{"compound": "WSSe", "space_group": "P-6m2", "method": "optB88-vdW", "calculated lowest direct band-gap energy E_dir [eV]": 0.744, "expt.": "WSSe (alloy, P63/mmc): optical gap = 1.77 eV (1 layer, micro-photoluminescence peak)"}